Simulation summary

BaGaGe(11-20) in P63/mmc
functional: r²SCAN
vacuum work function: 3.23 eV

NaSn3Te4 in Cmmm
functional: phonons alone in PBEsol, at 300 K
electron mean free path at 300 K: 3.4 nm

Mn6Ga2C in P4/mmm
functional: r²SCAN
density ρ: 6.66 g/cm3
formation energy ΔE_cp relative to the most competing phases: -3 meV/atom
atomization energy per atom: 3.79 eV/atom
electronic density of states at the Fermi level N(E_F): 0.50 per eV per atom

B19 MoPt
functional: G₀W₀@r2SCAN
τ_e at 2 eV (G₀W₀): 6.5 fs
inelastic mean free path of electrons at 2 eV from one-shot GW: 2.3 nm
inelastic mean free path of electrons at 5 eV from one-shot GW: 1.4 nm
G0W0 quasiparticle lifetime of holes 2 eV below the Fermi level: 7.5 fs
inelastic scattering length of holes at 2 eV in the G0W0 approximation: 3.3 nm

MgFeVMo3O14 in P21
functional: r2SCAN+U
lowest zone-centre optical mode frequency: 56 cm⁻¹

tetragonal BiOCl in P4/nmm
functional: HSE06+D3
V/N: 18.0 A^3/atom
observed: volume 18.59 Å³/atom (diffraction)

Pd5Ag4 in I4/mmm
functional: r²SCAN
G: 46 GPa
E: 126 GPa

ordered Cd0.2Zn0.8Se in I-4, temperature: 300
functional: r²SCAN
lattice contribution to the c-axis thermal conductivity at 300 K from Boltzmann transport theory at the r2SCAN level: 8.20 W/m-K

SrGe4O9 in C2
functional: r²SCAN
formation energy per atom: -2.08 eV/atom

Cu2TiTe3 in C2/m
functional: GGA-PBEsol
total magnetic moment per atom: 0.00 Bohr magnetons per atom

stannite Cu2HgGeS4 in I-42m
functional: r²SCAN
total magnetic moment per atom: 0.00 Bohr magnetons per atom

Y4In2O in P21/m
functional: r²SCAN
V/N: 26.4 A^3/atom

NaPO3 in P21/c
functional: r²SCAN
K_0: 43 GPa

BaGaGe2As3 in Pnma
functional: HSE
calculated minimum vertical gap between the valence and conduction bands: 1.01 eV

ScCrTeO6 in P321
functional: r2SCAN, from the elastic constants
polycrystalline P-wave velocity V_P: 7.57 km/s
v_t (polycrystal): 4.13 km/s
θ_D from the elastic constants C_ij: 612 K

Bi2Te in P-3m1
functional: r2SCAN+D4, with independent particles
k_film(193 nm): 1.13
index of refraction of the film at 193 nm: 1.11

MgCdTe2 in R3m, temperature: 300
functional: Boltzmann equation in PET-MAD, on a structure that the potential relaxed and DFT didn't
ratio of coherences' conductivity κ_C to total lattice thermal conductivity at 300 K (Boltzmann equation, machine-learned force field): 0.78 %
fractional four-phonon scattering rate Γ_4/Γ_tot of heat-carrying phonons at 300 K from the Boltzmann transport equation (BTE) using an ML interatomic potential: 22.6 %
mean free path above which phonons carry half of the heat at 300 K (Boltzmann transport, machine-learned potential): 101.7 nm
phonon thermal conductivity along a at 300 K from the BTE with MLIP force constants: 6.67 W/m-K
lattice contribution to the thermal conductivity along b at 300 K (Boltzmann transport, ML interatomic potential): 6.67 W/m-K
lattice thermal conductivity along the c axis at 300 K (BTE, MLIP): 5.81 W/m-K

barium zinc oxysulfide in Cmcm
functional: r²SCAN
κ_L along the highest-κ direction at 300 K (r2SCAN, BTE): 4.09 W/m-K
κ_L(isotopically pure)/κ_L(natural) − 1 (r2SCAN, 300 K): 0.7 %

Zr5Sn3 in P63/mcm
functional: r2SCAN, with independent particles
k_film(193 nm): 2.40
index of refraction of the film at 193 nm: 2.00

Cu2ZnSnTe3Se in P1, carriers: holes, per-atom: 0.05
functional: r²SCAN
r2SCAN superconducting transition temperature at a doping of 0.05 holes per atom: 0.0 K
superconducting T_c from an anisotropic r2SCAN calculation at a hole concentration of 0.05 per atom: 0.0 K
λ (r2SCAN, 0.05 holes/atom): 0.128
logarithmic average phonon frequency ω_log at 0.05 holes per atom in r2SCAN: 9.3 meV

ZrRh6Ge4 in P-6m2
functional: r²SCAN
density ρ: 10.02 g/cm3
formation energy ΔE_cp relative to the most competing phases: 9 meV/atom
atomization energy per atom: 5.57 eV/atom
electronic density of states at the Fermi level N(E_F): 0.37 per eV per atom

Zr2TaC2(131) in C2/c
functional: r²SCAN
vacuum work function: 3.69 eV

PbSc3N2 in P63/mmc
functional: r²SCAN
G: 91 GPa
E: 221 GPa

chalcopyrite-type zinc silicon phosphide
functional: Meep, on r2SCAN with the gap of HSE06
WGP extinction ratio at 193 nm: 24.8 dB
wire-grid transmittance T at λ = 193 nm: 35 %

Al3Ge in Pm-3m
functional: linear response in r2SCAN
λ_ep (r2SCAN, with any SOC correction): 0.98

kawazulite (Bi2Te2Se)
functional: strained cells' levels (r2SCAN, without spin-orbit coupling)
electron deformation potential: 4.6 eV

Sr3Pd2 in R-3
functional: r2SCAN+rVV10
V/N: 30.4 A^3/atom

Mg3Pd4Bi in R-3m, wavelength: 633, thickness: 10
functional: GGA-PBEsol
a* − b*: 0.0

SrCa2CdO4 in Cmmm
functional: HSEsol
total magnetic moment per atom: 0.00 Bohr magnetons per atom

La2InN in Cmcm
functional: GGA-PBEsol
total magnetic moment per atom: 0.00 Bohr magnetons per atom

Ba2V3O9 in P21, temperature: 300
functional: Boltzmann equation in PET-OMat, on a structure that the potential relaxed and DFT didn't
remark: without scattering by spins
lattice contribution to the thermal conductivity along b at 300 K (Boltzmann transport, ML interatomic potential): 1.04 W/m-K
lattice thermal conductivity along the c axis at 300 K (BTE, MLIP): 0.75 W/m-K

Th3IrTe2 in P4/mmm
functional: r²SCAN
density ρ: 11.74 g/cm3
formation energy ΔE_cp relative to the most competing phases: 346 meV/atom
atomization energy per atom: 5.88 eV/atom
electronic density of states at the Fermi level N(E_F): 0.90 per eV per atom